Computed values

Formula, Space group, Case, Functional, Result, observed
omega-phase Ti, -, -1.5% isotropic strain within the (0001) plane, PBEsol, computed band gap Eg 0.00 eV, "unstrained Ti (hexagonal): band gap 0 eV (a metal, no gap)"
ordered Ge0.5Si0.5C, R3m, -, PBEsol, K0 182 GPa, -
ordered In0.5Al0.5P, P3m1, -4.5% isotropic strain within the (0001) plane, PBEsol, elastic stiffness c13 57.68 GPa; elastic stiffness c33 189.3 GPa; elastic stiffness c44 26.46 GPa; energy relative to the unstrained structure 49.88 meV atom⁻¹; mean biaxial stress (tension positive) -8.147 GPa; isotropic Poisson ratio (VRH) 0.333, -
antifluorite Na2S, Fm-3m, +3% biaxial strain in the (110) plane, PBEsol, crystal density 1.816 g/cm³; average nearest-neighbor distance ⟨dNN⟩ 2.820 Å; shortest S–neighbor distance in the first coordination shell 2.820 Å; distance from sulfur to the furthest atom in its first coordination sphere 2.885 Å; perpendicular strain ε⊥ along the (110) normal -1.892 %, unstrained Na2S (Fm-3m): density 1.856 g/cm³ (293 K)
hcp Lu, -, -, r2SCAN, ρ(300 K) 51.7 uOhm cm, resistivity 59 μΩ cm (298 K)
delafossite CuGaO2, R-3m, +3.6% uniaxial strain along [0001], LDA, average volume per atom 10.9 Å3/atom, unstrained CuGaO2 (R-3m): volume 11.32 Å³/atom (diffraction)
LaGeSi, P63/mmc, -, LDA, density of states within about 0.2 eV of the Fermi energy 0.721 states/eV per atom, -
ZrNbSi, P3m1, -, MACE-MPA-0 (machine-learned potential), K0 100 GPa, -
Ca3GeN, Pm-3m, -, PBEsol, average volume per atom 21.5 Å3/atom, volume 21.53 Å³/atom (diffraction)
Ag, Im-3m, -, MACE-MPA-0 (machine-learned potential), E − E_fcc 24.09 meV atom⁻¹, -
Pd2ZrSi2, I4/mmm, -, PET-OMAD-S (machine-learned potential), average volume per atom 15.5 Å3/atom, -
cubic diamond (C), -, +1.6% [001] uniaxial strain, PBE+D4, average volume per atom 5.7 Å3/atom, "unstrained C (Fd-3m): volume 5.67 Å³/atom (303 K, diffraction)"
fcc Pt, -, -, PBEsol, dimensionless electron–phonon coupling λel-ph 0.547; electron mean free path at room temperature 5.827 nm, "electron–phonon coupling constant 0.6 (empirical, from tunnelling, Tc and specific heat)"
half-Heusler ScPdSb, -, -, r2SCAN, average volume per atom 21.3 Å3/atom, -
WSi3C4, P3m1, -, PBEsol, K0 230 GPa, -
NaInSe2, R-3m, -, PBEsol, me* 0.34 m_e, -